Computed values

Crystal	Symmetry	System	Functional	Remark	Result	expt.
NaClO3	P213	-	revPBE+D3	-	formation energy from the elements -0.7 eV per atom	formation enthalpy -358 kJ/mol, or -0.742 eV/atom
EuB6	No. 221	-	PBE+D3	-	net spin moment 1.0 μB/atom	net moment 1 μB/atom
double perovskite Sr2YbNbO6	-	-	r2SCAN, corrected for spin-orbit coupling	-	formation energy from the elements -3.3 eV per atom	-
NbBr5	No. 2	-	vdW-DF3-opt2	-	volume 30 Å^3/atom	volume 30.28 Å³/atom (215 K, diffraction)
Sr2Si5N8	No. 31	using the r²SCAN-relaxed structure	r2SCANh	-	calculated VBM–CBM gap 4.4 eV	optical gap 4.4 eV (approximate, reflection spectrum)
matlockite-type BiOBr	-	-	r2SCANh	the highest polar mode's	TO phonon wavenumber at the Brillouin zone centre 487 cm^-1	-
orthorhombic K2SO4	-	-	HSEsol	-	calculated VBM–CBM gap 7.3 eV	-
TaCl3	C2/m	-	PBE+D3	-	cell length a 6.137 Å; unit-cell edge length b 9.805 Å; c 6.372 Å; β 106.41 degrees	-
inverse spinel NiFe2O4	No. 74	-	PBE+D3	D3 may have made this false; the same as without the splitting, since it is a metal in PBE+D3	highest Γ-point phonon frequency including LO-TO splitting 614 cm^-1	-
rhombohedral Bi	-	-	r2SCAN+rVV10	-	speed of sound for longitudinal waves 2.43 km/s; transverse sound velocity v_t 1.33 km/s; Debye temperature T_D 128 K	longitudinal speed of sound 2.18 km/s (plate (bulk) velocity), transverse speed of sound 1140 m/s (α-As type), Debye temperature 119 K (rhombohedral)
BaMn2P2	No. 139	-	vdW-DF3-opt2	-	net spin moment 0.6 μB/atom	-
Hg7InS6Cl5	P-1	-	SCAN	-	calculated VBM–CBM gap 1.9 eV	Hg7InS6Cl5 (triclinic): band gap 2.54 eV